First-principles data

## monoclinic magnesium zinc oxide Mg₅ZnO₆ [P2/m], neutral vacancy on the O sublattice (site 3 of 4), pure-element reservoirs, 24-atom supercell
PBE results
defect formation enthalpy ΔHf: 5.4 eV

## Li5Cl3Br2 [R-3m]
PBE results
hole conductivity effective mass (directional harmonic mean): 0.836 m0

## Ta2NbC3 [Immm], (001) surface, 18.9 Å film
PBEsol results
average distance from each atom to its closest neighbor: 2.187 Å
distance between the top and bottom atomic planes of the slab: 17.34 Å
shortest interatomic contact: 2.086 Å

## orthorhombic V₂SeS (1 0 0) [Pmmn], d_slab = 4.8 Å
PBEsol results
average distance from each atom to its closest neighbor: 2.281 Å
distance between the top and bottom atomic planes of the slab: 3.688 Å
shortest interatomic contact: 2.171 Å

## HgZnS2 [P3m1], As substituting for S (site 1 of 6), 1 in 18
PBEsol results
substitution energy E_sub: 1.6 eV

## monoclinic Ni₃In₂Bi₂ intermetallic [C2/m], (0 0 1) facet, d_slab = 10.2 Å
PBEsol results
work function: 4.3 eV

## tetragonal FeCo₃PtNi₃ intermetallic [P-4m2]
PW91 results
net magnetization: 1.2 μ_B/atom

## demicheleite-(Br) (BiSBr) [Pnma], neutral S-on-Br antisite, 24-atom cell, from the pure elements
r²SCAN+D4 results
remark: doubtful: it includes the strain energy of another functional's geometry
defect formation enthalpy ΔHf: 2.2 eV

## Rh3IrO8 [C2/m], neutral O vacancy (site 3 of 3), 24-atom cell
PBE results
density of electronic states g(E) within roughly 0.4 eV on either side of the Fermi level: 0.589 states/eV per atom

## tantalum tungsten oxide TaWO₄, (100)-oriented slab, t_film ≈ 10 Å, surface ∥ parent {110}_tet, Se replacing the outermost O
PBE results
density of electronic states g(E) within roughly 0.2 eV on either side of the Fermi level: 0.445 states/eV per atom

## C14 Laves phase NbFe₂ (10-10) [P6₃/mmc], d_slab = 4.1 Å
MEAM (force field) results
E_surf: 2.2 J m-2

## 2H-SnS2 [P-3m1]
PBEsol+D3(BJ) results
remark: doubtful: it includes the strain energy of another functional's geometry
formation enthalpy: -0.6 eV atom⁻¹
measured: formation enthalpy -40 kcal/mol (berndtite)

## Td-tantalum iridium telluride
HSE06 results
remark: doubtful: the step to a band edge, which was taken from another method's bands, may not hold here
computed Eg: 0.0 eV

## hexagonal BaAgBi intermetallic [P6₃/mmc], (11-20) facet, d_slab = 9.8 Å
r²SCAN+D3(BJ) results
E_surf: 0.8 J m-2

## zirconia, (101)-oriented slab, t ≈ 15 Å, outermost O atoms replaced with S
PBEsol results
average distance from each atom to its closest neighbor: 2.163 Å
geometric thickness (center to center of the outermost atoms): 14.66 Å
distance from a substituted site to the nearest host atom in the film: 2.529 Å

## Au2SnS3 [Cc], neutral S-on-Au antisite (site 1 of 2), 36-atom cell
r²SCAN results
average outward movement of the atoms coordinating the defect site: -0.621 Å
largest host-atom relaxation distance: 1.646 Å

## monoclinic Ge₃SSeTe (0 1 0) [Cm], d_slab = 8.0 Å
PET-OMAD-S (machine-learned potential) results
E_surf: 0.3 J m-2

## HfZrS3Se [P3m1], neutral Hf vacancy (next to 6 S), 36-atom cell, from the pure elements
PBE+D3(BJ) results
defect formation enthalpy ΔHf: 7.3 eV

## trigonal Ge₅C [P3m1], neutral vacancy on the C sublattice, 24-atom host supercell, C-rich regime
PBEsol results
defect formation enthalpy ΔHf: -2.0 eV

## zinc metagermanate ilmenite, Ga on the Ge site, doped with 25% gallium
RPBE results
total spin magnetic moment of the cell: 1 Bohr magnetons
highest spin magnetic moment among all atomic sites: 0.087 Bohr magnetons

## Bi₂InSbS₂Te₄, Pb on the Bi site (site 2 of 2) in a sheet, 1 out of 4
PBEsol results
remark: doubtful: the moment doesn't fit the electron count, so bands are partly filled on this k-mesh
total spin magnetic moment of the cell: 0.753 Bohr magnetons
highest spin magnetic moment among all atomic sites: 0.063 Bohr magnetons

## Li2NiIn [F-43m], neutral In-on-Li antisite (next to 4 In and 4 Li), 32-atom cell, from the pure elements
MACE-MPA-0 (machine-learned potential) results
defect formation enthalpy ΔHf: 0.5 eV

## rhombohedral lithium copper aluminum arsenide Li₂CuAlAs₂ (11-20) [R3m], d_slab = 4.1 Å
PBEsol results
E_surf: 0.5 J m-2

## wurtzite indium phosphide (11-20) [P6₃mc], d_slab = 8.4 Å
PBE results
IP: 5.4 eV
measured: InP (F-43m): ionisation energy 5.7 eV (photoemission threshold)

## monoclinic vanadium molybdenum hydride VMoH (0 1 0) [Cm], d_slab = 7.9 Å
PBEsol results
remark: doubtful: it includes the strain energy of another functional's geometry
E_surf: 2.9 J m-2

## monoclinic Ti₂Cl₃Br₃ [Cm], atomically thin sheet, 1L
optB88-vdW results
highest spin magnetic moment among all atomic sites: 0.892 Bohr magnetons

## trigonal Ag₃In intermetallic [P-3m1]
PBEsol results
mean atomic volume: 18 Å3/atom
measured: Ag3In (Pm-3m): volume 17.79 Å³/atom (diffraction)

## tetragonal AgCuIn₄ intermetallic [I422], Mg on the Ag site, 1 out of 4
PW91 results
density of electronic states g(E) within roughly 0.4 eV on either side of the Fermi level: 0.385 states/eV per atom

## tetragonal Ti₂Ag intermetallic [I4/mmm], (0 0 1) facet, d_slab = 11.8 Å
r²SCAN results
density of electronic states g(E) within roughly 0.2 eV on either side of the Fermi level: 1.461 states/eV per atom

## trigonal HfZr₂CN₂ (10-10) [P-3m1], d_slab = 5.6 Å
PBE results
density of electronic states g(E) within roughly 0.2 eV on either side of the Fermi level: 0.554 states/eV per atom

## tetragonal Sr₄As₂O (1 0 0) [I4/mmm], d_slab = 7.3 Å
PBE+D4 results
work function: 2.8 eV

## Al2InGaO6 [P-3m1], neutral O vacancy (next to 1 Al and 3 Ga), 30-atom cell
HSE06@PBE results
computed largest spacing between adjacent energy levels near the Fermi level: 2.124 eV
computed gap between the highest occupied and lowest unoccupied levels: 2.124 eV